Q: What does r²SCAN give for Ta4ZrNbW2Co4 (space group Amm2, no. 38) (ε_biax = -0.75% in the (001) plane) (remark: without LO-TO splitting)?
A: The maximum zone-center phonon frequency (no LO-TO splitting) is 339 cm-1.

Q: What does r²SCAN give for Bi4O7 (space group P-1, no. 2) (ε_biax = +3% in the (100) plane) (remark: without LO-TO splitting)?
A: The maximum zone-center phonon frequency (no LO-TO splitting) is 630 cm-1.

Task: estimate the r²SCAN result for Ga3AlPAs3 (space group Amm2) (+1.5% biaxial strain in the (001) plane) (remark: without LO-TO splitting).
Answer: maximum zone-center phonon frequency (no LO-TO splitting) 371 cm-1

Task: estimate the GGA-PBEsol result for LuCoH6 (space group R-3m, no. 166) (remark: without LO-TO splitting).
Answer: maximum zone-center phonon frequency (no LO-TO splitting) 2011 cm-1

Q: What does r²SCAN give for orthorhombic MgSiN2 (space group Pna2_1, no. 33) (under biaxial strain of +2.25% in the (100) plane, other dimensions fixed) (remark: without LO-TO splitting)?
A: The maximum zone-center phonon frequency (no LO-TO splitting) is 923 cm-1.
When unstrained MgSiN2 (wurtzite-derived orthorhombic, Pna21) is measured, the highest zone-centre phonon is 1026 cm⁻¹ (powder, Raman).

Task: estimate the HSE06 result for K2GaYO4 (space group P2/m) (remark: without LO-TO splitting).
Answer: maximum zone-center phonon frequency (no LO-TO splitting) 559 cm-1

Task: estimate the MACE-MPA-0 (machine-learned potential) result for MoPAs (space group Cmc2_1, no. 36) (under biaxial strain of -2.25% in the (001) plane, other dimensions fixed) (remark: without LO-TO splitting).
Answer: maximum zone-center phonon frequency (no LO-TO splitting) 403 cm-1

Q: What does r²SCAN give for PdAuZn (space group Cm) (-0.75% biaxial strain in the (001) plane) (remark: without LO-TO splitting)?
A: The maximum zone-center phonon frequency (no LO-TO splitting) is 192 cm-1.